Calculated properties

Q: What does HSE06 give for KNiF5 [Pna21]?
A: The calculated least direct gap is 3.55 eV.

Task: estimate the HSE06 result for AgBiS2 (silver bismuth disulfide) [P3121].
Answer: calculated least direct gap 1.91 eV

Q: What does HSE06 give for HgSi3C3 [Pm-3n]?
A: The calculated least direct gap is 2.45 eV.

Q: What does HSE06 give for NaVO3 (sodium trioxovanadate(V)) [Cc]?
A: The calculated least direct gap is 3.44 eV.
Experiment gives NaVO3 (C2/c) a band gap of 3.1 eV (powder, 295 K, diffuse reflectance).

Task: estimate the HSE06 result for ordered Hf0.5Zr0.5O2 [P21].
Answer: calculated least direct gap 5.85 eV

Q: What does HSE06 give for Mg3BN3 [P4/mmm]?
A: The calculated least direct gap is 1.50 eV.

Q: What does r²SCANh give for InGa2Ta3N8 [R-3m]?
A: The calculated least direct gap is 0.82 eV, the density is 9.09 g/cm³ and the energy above competing phases is 180 meV/atom.

Task: estimate the r²SCAN+U result for Cu3Ta7O19 [P63/mcm].
Answer: calculated least direct gap 2.27 eV

Q: What does HSEsol give for PbLa2Se4 [I-42d]?
A: The calculated least direct gap is 2.47 eV, the calculated band gap with spin-orbit coupling is 2.10 eV, the density is 7.24 g/cm³ and the energy above competing phases is 8 meV/atom.
Experimentally, PbLa2Se4 (I-43d) has a band gap of 1.26 eV (p-type).

Q: What does HSE06 give for TiGeO4 [Cmmm]?
A: The calculated least direct gap is 2.91 eV and the calculated band gap with spin-orbit coupling is 2.91 eV.

Q: What does HSEsol give for Sn2OF2 [C2/m]?
A: The calculated least direct gap is 3.32 eV, the density is 5.31 g/cm³ and the energy above competing phases is 19 meV/atom.
In experiments on it, the density is 5.11 g/cm³ (single crystal, measured density).

Q: What does HSE06 give for B2AsP [I-42d]?
A: The calculated least direct gap is 2.04 eV, the calculated band gap with spin-orbit coupling is 1.81 eV, the density is 4.23 g/cm³ and the energy above competing phases is 16 meV/atom.